First-principles data

Boltzmann equation in r²SCAN predicts that triclinic Bi3InTa4O16 (P1) has a wave-like tunneling fraction of the lattice thermal conductivity at 300 K from the Boltzmann transport equation with r2SCAN of 37.63 %, a ratio of largest to smallest principal lattice thermal conductivity at 300 K from the phonon Boltzmann equation at the r²SCAN level of 1.20, a minimum principal component of κph(300 K) from the BTE at the r²SCAN level of 1.56 W/m-K, a mean fractional phonon linewidth at T = 300 K from r²SCAN Boltzmann transport calculations of 3.88 % and a r²SCAN-calculated mean κph at 300 K of 1.75 W/m-K.
Boltzmann equation in r²SCAN+rVV10 predicts that orthorhombic bismuth(III) selenide (Bi2Se3) (Pnma) has a wave-like tunneling fraction of the lattice thermal conductivity at 300 K from the Boltzmann transport equation with r2SCAN of 18.08 %, a mean fractional phonon linewidth at T = 300 K from r²SCAN Boltzmann transport calculations of 3.75 % and a Tr(κL)/3 at 300 K from DFT (r2SCAN) and the Boltzmann transport equation of 0.91 W/m-K. Experiment gives Bi2Se3 (R-3m) a thermal conductivity of 1.34 W/(m K) (300 K).
Boltzmann equation in r²SCAN+rVV10 gives monoclinic Ba2Mg2Sb3 (C2/m) a wave-like tunneling fraction of the lattice thermal conductivity at 300 K from the Boltzmann transport equation with r2SCAN of 5.08 %, a r2SCAN+rVV10 anisotropy ratio (max/min) of the lattice thermal conductivity at 300 K of 1.45, a lattice thermal conductivity along the least conductive direction at 300 K (dispersion-corrected r2SCAN) of 2.00 W/m-K, a mode-averaged phonon linewidth normalized by frequency at 300 K in r2SCAN with van der Waals corrections of 1.2 % and a Tr(κL)/3 at 300 K from DFT (r2SCAN) and the Boltzmann transport equation of 2.40 W/m-K.
Boltzmann equation in r²SCAN gives tetragonal Li2PbGeO4 (I-42m) a wave-like tunneling fraction of the lattice thermal conductivity at 300 K from the Boltzmann transport equation with r2SCAN of 18.00 %, a ratio of largest to smallest principal lattice thermal conductivity at 300 K from the phonon Boltzmann equation at the r²SCAN level of 1.42, a minimum principal component of κph(300 K) from the BTE at the r²SCAN level of 1.92 W/m-K, a mode-averaged phonon linewidth normalized by frequency at 300 K with the r2SCAN meta-GGA of 5.6 % and a r²SCAN-calculated mean κph at 300 K of 2.45 W/m-K.
Boltzmann equation in r²SCAN+rVV10 predicts that Rh2Sn3S3 (R-3) has a wave-like tunneling fraction of the lattice thermal conductivity at 300 K from the Boltzmann transport equation with r2SCAN of 1.88 %, a ratio of largest to smallest principal lattice thermal conductivity at 300 K from the phonon Boltzmann equation at the r²SCAN level of 1.13, a minimum principal component of κph(300 K) from the BTE at the r²SCAN level of 9.56 W/m-K, a mean fractional phonon linewidth at T = 300 K from r²SCAN Boltzmann transport calculations of 0.64 % and a Tr(κL)/3 at 300 K from DFT (r2SCAN) and the Boltzmann transport equation of 9.98 W/m-K.
Boltzmann equation in r²SCAN gives CdSnO3 (Pnma) a wave-like tunneling fraction of the lattice thermal conductivity at 300 K from the Boltzmann transport equation with r2SCAN of 12.00 %, a ratio of largest to smallest principal lattice thermal conductivity at 300 K from the phonon Boltzmann equation at the r²SCAN level of 1.15, a minimum principal component of κph(300 K) from the BTE at the r²SCAN level of 3.83 W/m-K, a mean fractional phonon linewidth at T = 300 K from r²SCAN Boltzmann transport calculations of 3.20 % and a Tr(κL)/3 at 300 K from DFT (r2SCAN) and the Boltzmann transport equation of 4.06 W/m-K.
Boltzmann equation in r²SCAN gives normal spinel magnesium aluminum oxide a wave-like tunneling fraction of the lattice thermal conductivity at 300 K from the Boltzmann transport equation with r2SCAN of 3.00 %, a ratio of largest to smallest principal lattice thermal conductivity at 300 K from the phonon Boltzmann equation at the r²SCAN level of 1.00, a minimum principal component of κph(300 K) from the BTE at the r²SCAN level of 35.73 W/m-K, a mean fractional phonon linewidth at T = 300 K from r²SCAN Boltzmann transport calculations of 0.80 %, a Tr(κL)/3 at 300 K from DFT (r2SCAN) and the Boltzmann transport equation of 35.73 W/m-K and a r2SCAN orientationally averaged lattice thermal conductivity κ_lat for 20 nm grains at 300 K of 10.5 W/m-K. As measured, it has a thermal conductivity of 14.6 W/(m K) (spinel, 298 K).
Boltzmann equation in r²SCAN+rVV10 gives orthorhombic BaSrZnP2 (Cmc21) a wave-like tunneling fraction of the lattice thermal conductivity at 300 K from the Boltzmann transport equation with r2SCAN of 8.65 %, a ratio of largest to smallest principal lattice thermal conductivity at 300 K from the phonon Boltzmann equation at the r²SCAN level of 2.17, a minimum principal component of κph(300 K) from the BTE at the r²SCAN level of 1.09 W/m-K, a mean fractional phonon linewidth at T = 300 K from r²SCAN Boltzmann transport calculations of 2.99 % and a Tr(κL)/3 at 300 K from DFT (r2SCAN) and the Boltzmann transport equation of 1.64 W/m-K.
Boltzmann equation in r²SCAN predicts that tetragonal Ba4OF6 (P42/nmc) has a wave-like tunneling fraction of the lattice thermal conductivity at 300 K from the Boltzmann transport equation with r2SCAN of 7.50 %, a ratio of largest to smallest principal lattice thermal conductivity at 300 K from the phonon Boltzmann equation at the r²SCAN level of 1.16, a minimum principal component of κph(300 K) from the BTE at the r²SCAN level of 3.71 W/m-K, a mode-averaged phonon linewidth normalized by frequency at 300 K with the r2SCAN meta-GGA of 3.2 % and a Tr(κL)/3 at 300 K from DFT (r2SCAN) and the Boltzmann transport equation of 4.11 W/m-K.
Boltzmann equation in r²SCAN gives monoclinic In2Ti2O7 (C2/m) a wave-like tunneling fraction of the lattice thermal conductivity at 300 K from the Boltzmann transport equation with r2SCAN of 6.47 %, a ratio of largest to smallest principal lattice thermal conductivity at 300 K from the phonon Boltzmann equation at the r²SCAN level of 1.12, a smallest principal value of the lattice thermal conductivity tensor at 300 K calculated with the r²SCAN functional of 5.81 W/m-K, a mean fractional phonon linewidth at T = 300 K from r²SCAN Boltzmann transport calculations of 3.15 % and a Tr(κL)/3 at 300 K from DFT (r2SCAN) and the Boltzmann transport equation of 6.13 W/m-K.
Boltzmann equation in r²SCAN+rVV10 gives tetragonal BeSnSb2 (I-42d) a wave-like tunneling fraction of the lattice thermal conductivity at 300 K from the Boltzmann transport equation with r2SCAN of 0.41 %, a ratio of largest to smallest principal lattice thermal conductivity at 300 K from the phonon Boltzmann equation at the r²SCAN level of 1.14, a minimum principal component of κph(300 K) from the BTE at the r²SCAN level of 18.42 W/m-K, a mean fractional phonon linewidth at T = 300 K from r²SCAN Boltzmann transport calculations of 0.46 %, a Tr(κL)/3 at 300 K from DFT (r2SCAN) and the Boltzmann transport equation of 20.13 W/m-K and an orientationally averaged lattice contribution to the thermal conductivity for a crystallite size of 20 nm at 300 K (vdW-corrected r2SCAN) of 2.57 W/m-K.
Boltzmann equation in r²SCAN predicts that SrMg3GeN4 (I41/a) has a wave-like tunneling fraction of the lattice thermal conductivity at 300 K from the Boltzmann transport equation with r2SCAN of 19.70 %, a ratio of largest to smallest principal lattice thermal conductivity at 300 K from the phonon Boltzmann equation at the r²SCAN level of 1.10, a smallest principal value of the lattice thermal conductivity tensor at 300 K calculated with the r²SCAN functional of 3.45 W/m-K, a mean fractional phonon linewidth at T = 300 K from r²SCAN Boltzmann transport calculations of 1.33 % and a Tr(κL)/3 at 300 K from DFT (r2SCAN) and the Boltzmann transport equation of 3.56 W/m-K.
Boltzmann equation in r²SCAN+rVV10 predicts that hexagonal Sr3SbBO3 (P63/mmc) has a wave-like tunneling fraction of the lattice thermal conductivity at 300 K from the Boltzmann transport equation with r2SCAN of 4.13 %, a ratio of largest to smallest principal lattice thermal conductivity at 300 K from the phonon Boltzmann equation at the r²SCAN level of 1.05, a minimum principal component of κph(300 K) from the BTE at the r²SCAN level of 3.18 W/m-K, a mean fractional phonon linewidth at T = 300 K from r²SCAN Boltzmann transport calculations of 1.87 % and a r²SCAN+rVV10 κl,avg at T = 300 K of 3.28 W/m-K.
Boltzmann equation in r²SCAN gives rhombohedral magnesium sulfite (MgSO3) (R-3) a wave-like tunneling fraction of the lattice thermal conductivity at 300 K from the Boltzmann transport equation with r2SCAN of 13.02 %, a ratio of largest to smallest principal lattice thermal conductivity at 300 K from the phonon Boltzmann equation at the r²SCAN level of 1.29, a minimum principal component of κph(300 K) from the BTE at the r²SCAN level of 4.00 W/m-K, a mean fractional phonon linewidth at T = 300 K from r²SCAN Boltzmann transport calculations of 2.00 % and a r²SCAN-calculated mean κph at 300 K of 4.39 W/m-K.
Boltzmann equation in r²SCAN gives monoclinic NaLiZn3O4 (Cm) a wave-like tunneling fraction of the lattice thermal conductivity at 300 K from the Boltzmann transport equation with r2SCAN of 10.87 %, a ratio of largest to smallest principal lattice thermal conductivity at 300 K from the phonon Boltzmann equation at the r²SCAN level of 1.46, a smallest principal value of the lattice thermal conductivity tensor at 300 K calculated with the r²SCAN functional of 2.64 W/m-K, a mean fractional phonon linewidth at T = 300 K from r²SCAN Boltzmann transport calculations of 3.98 % and a Tr(κL)/3 at 300 K from DFT (r2SCAN) and the Boltzmann transport equation of 3.22 W/m-K.
Boltzmann equation in r²SCAN gives alpha-cristobalite SiO2 (P41212) a wave-like tunneling fraction of the lattice thermal conductivity at 300 K from the Boltzmann transport equation with r2SCAN of 17.17 %, a κL,max/κL,min (r2SCAN, 300 K) of 1.05, a smallest principal value of the lattice thermal conductivity tensor at 300 K calculated with the r²SCAN functional of 4.50 W/m-K, a mode-averaged phonon linewidth normalized by frequency at 300 K with the r2SCAN meta-GGA of 6.4 % and a Tr(κL)/3 at 300 K from DFT (r2SCAN) and the Boltzmann transport equation of 4.65 W/m-K. In the lab, it shows a thermal conductivity of 6.15 W/(m K) (powder, 295 K).
Boltzmann equation in r²SCAN predicts that monoclinic LaSiTe3 (P21/c) has a wave-like tunneling fraction of the lattice thermal conductivity at 300 K from the Boltzmann transport equation with r2SCAN of 16.86 %, a ratio of largest to smallest principal lattice thermal conductivity at 300 K from the phonon Boltzmann equation at the r²SCAN level of 1.41, a minimum principal component of κph(300 K) from the BTE at the r²SCAN level of 0.70 W/m-K, a mean fractional phonon linewidth at T = 300 K from r²SCAN Boltzmann transport calculations of 2.01 % and a r²SCAN-calculated mean κph at 300 K of 0.841 W/m-K.
Boltzmann equation in r²SCAN gives cubic barium zinc tungstate (Ba2ZnWO6) (Fm-3m) a wave-like tunneling fraction of the lattice thermal conductivity at 300 K from the Boltzmann transport equation with r2SCAN of 7.00 %, a ratio of largest to smallest principal lattice thermal conductivity at 300 K from the phonon Boltzmann equation at the r²SCAN level of 1.00, a minimum principal component of κph(300 K) from the BTE at the r²SCAN level of 4.54 W/m-K, a mean fractional phonon linewidth at T = 300 K from r²SCAN Boltzmann transport calculations of 2.20 % and a r²SCAN-calculated mean κph at 300 K of 4.54 W/m-K.
Boltzmann equation in r²SCAN gives K2NiF4-type barium orthostannate a wave-like tunneling fraction of the lattice thermal conductivity at 300 K from the Boltzmann transport equation with r2SCAN of 3.49 %, a ratio of largest to smallest principal lattice thermal conductivity at 300 K from the phonon Boltzmann equation at the r²SCAN level of 1.34, a minimum principal component of κph(300 K) from the BTE at the r²SCAN level of 4.99 W/m-K, a mean fractional phonon linewidth at T = 300 K from r²SCAN Boltzmann transport calculations of 2.32 % and a r²SCAN-calculated mean κph at 300 K of 6.12 W/m-K.
Boltzmann equation in r²SCAN gives monoclinic Ba2SnS4 (P21/c) a wave-like tunneling fraction of the lattice thermal conductivity at 300 K from the Boltzmann transport equation with r2SCAN of 42.82 %, a ratio of largest to smallest principal lattice thermal conductivity at 300 K from the phonon Boltzmann equation at the r²SCAN level of 1.16, a minimum principal component of κph(300 K) from the BTE at the r²SCAN level of 0.45 W/m-K, a mean fractional phonon linewidth at T = 300 K from r²SCAN Boltzmann transport calculations of 5.99 % and a r²SCAN-calculated mean κph at 300 K of 0.473 W/m-K.
Boltzmann equation in r²SCAN predicts that double perovskite Ba2CaTeO6 has a wave-like tunneling fraction of the lattice thermal conductivity at 300 K from the Boltzmann transport equation with r2SCAN of 6.41 %, a ratio of largest to smallest principal lattice thermal conductivity at 300 K from the phonon Boltzmann equation at the r²SCAN level of 1.00, a minimum principal component of κph(300 K) from the BTE at the r²SCAN level of 3.29 W/m-K, a mean fractional phonon linewidth at T = 300 K from r²SCAN Boltzmann transport calculations of 2.68 % and a r²SCAN-calculated mean κph at 300 K of 3.3 W/m-K.
Boltzmann equation in r²SCAN gives CaSnO3 (Pnma) a wave-like tunneling fraction of the lattice thermal conductivity at 300 K from the Boltzmann transport equation with r2SCAN of 7.89 %, a ratio of largest to smallest principal lattice thermal conductivity at 300 K from the phonon Boltzmann equation at the r²SCAN level of 1.08, a minimum principal component of κph(300 K) from the BTE at the r²SCAN level of 6.55 W/m-K, a mean fractional phonon linewidth at T = 300 K from r²SCAN Boltzmann transport calculations of 1.96 %, a Tr(κL)/3 at 300 K from DFT (r2SCAN) and the Boltzmann transport equation of 6.83 W/m-K and a r2SCAN orientationally averaged lattice thermal conductivity κ_lat for 20 nm grains at 300 K of 3.23 W/m-K. Measurements on it find a thermal conductivity of 0.03 W/(cm K) (ceramic, 337.4 K, sample density 5.08 g/cm3, water absorption 0.57%, longitudinal heat flow).
Boltzmann equation in r²SCAN gives tetragonal ZnBeO2 (I-42d) a wave-like tunneling fraction of the lattice thermal conductivity at 300 K from the Boltzmann transport equation with r2SCAN of 1.14 %, a ratio of largest to smallest principal lattice thermal conductivity at 300 K from the phonon Boltzmann equation at the r²SCAN level of 1.20, a minimum principal component of κph(300 K) from the BTE at the r²SCAN level of 23.42 W/m-K, a mean fractional phonon linewidth at T = 300 K from r²SCAN Boltzmann transport calculations of 0.89 %, a Tr(κL)/3 at 300 K from DFT (r2SCAN) and the Boltzmann transport equation of 26.53 W/m-K and a r2SCAN orientationally averaged lattice thermal conductivity κ_lat for 20 nm grains at 300 K of 5.76 W/m-K.
Boltzmann equation in r²SCAN gives orthorhombic Al2SeO6 (Pnnm) a wave-like tunneling fraction of the lattice thermal conductivity at 300 K from the Boltzmann transport equation with r2SCAN of 1.48 %, a ratio of largest to smallest principal lattice thermal conductivity at 300 K from the phonon Boltzmann equation at the r²SCAN level of 1.33, a minimum principal component of κph(300 K) from the BTE at the r²SCAN level of 22.66 W/m-K, a mean fractional phonon linewidth at T = 300 K from r²SCAN Boltzmann transport calculations of 0.75 % and a r²SCAN-calculated mean κph at 300 K of 27.08 W/m-K.